First-principles data

With DFT-LDA, we obtain for ScAlN2 [P3m1] (on the lattice of GaAlN2) a theoretical band gap of 2.91 eV.
With rev-vdW-DF2, we obtain for Tl2InGaSe4 [I-42m] a theoretical band gap of 0.37 eV.
Calculations on α-tantalum hemicarbide [#164] ((0001)-plane biaxial strain: -3.6%) with RPBE yield a theoretical band gap of 0.00 eV. When unstrained Ta2C (P-3m1) is measured, the band gap is 0 eV (a metal, no gap).
With DFT-LDA, we obtain for ilmenite-type MgSnO3 [R-3] a theoretical band gap of 2.69 eV. In experiments on MgSnO3 (phase not stated), the optical gap is 3.38 eV (film, direct allowed, spray-deposited from 1:1 Mg:Sn solution, annealed at 500 C, Tauc plot).
Calculations on w-BN [P63mc] (at 9 GPa) with GW (G0W0 from PBE) yield a theoretical band gap of 6.68 eV. In the lab, BN (phase not stated) at ambient pressure shows a band gap of 6.4 eV (300 K, indirect).
With DFT (PBE), we obtain for Pt [Fm-3m] (at 5 GPa) a theoretical band gap of 0.00 eV. In the lab, Pt (Fm-3m) at ambient pressure shows a band gap of 0 eV (a metal, no gap).
With DFT (PBEsol), we obtain for InScN2 [#160] a theoretical band gap of 1.27 eV.
With DFT (PBE), we obtain for LaCo2B2 [#139] a theoretical band gap of 0.00 eV. Experimentally, LaCo2B2 (I4/mmm) has a band gap of 0 eV (metallic, no gap).
With optB88-vdW, we obtain for MgZnO2 [#166] (-0.8% axial strain in the [1-100] direction) a theoretical band gap of 2.78 eV. Measurements on MgZnO2 (alloy, P63mc) find a band gap of 4.5 eV (film).
Calculations on cubic strontium fluoride (ε_biax = -3.6% in the (001) plane, all other strains zero) with HSE06@PBE yield a theoretical band gap of 9.42 eV.
Calculations on wolframite-type ScTaO4 [P2/c] with HSEsol yield a theoretical band gap of 5.69 eV.
Calculations on beta-magnesium silicide (-0.75% axial strain in the [110] direction) with hybrid DFT (HSE06) yield a theoretical band gap of 0.54 eV. In the lab, unstrained Mg2Si (antifluorite, Fm-3m) shows a band gap of 0.77 eV (0 K, indirect).
Calculations on InAlP2 [P3m1] with GLLB-SC yield a theoretical band gap of 2.52 eV. Measurements on In0.5Al0.5P (zincblende random alloy, F-43m) find a smallest direct gap of 2.6 eV (film, low-temperature optical absorption).
Calculations on hexagonal diamond silicon with hybrid DFT (HSE06) yield a theoretical band gap of 1.28 eV. In the lab, it shows a band gap of 1.2 eV (4-layer polytype, optical transmission).
Calculations on rock-salt SrO [Fm-3m] (+1.5% biaxial strain in the (001) plane) with GW (G0W0 from PBE) yield a theoretical band gap of 4.83 eV. In experiments on unstrained SrO (Fm-3m), the band gap is 5.8 eV.
With GW (G0W0 from PBE), we obtain for 3C-silicon carbide (-0.8% axial strain in the [110] direction) a theoretical band gap of 2.14 eV. In experiments on unstrained SiC (3C, F-43m), the band gap is 2.36 eV (300 K).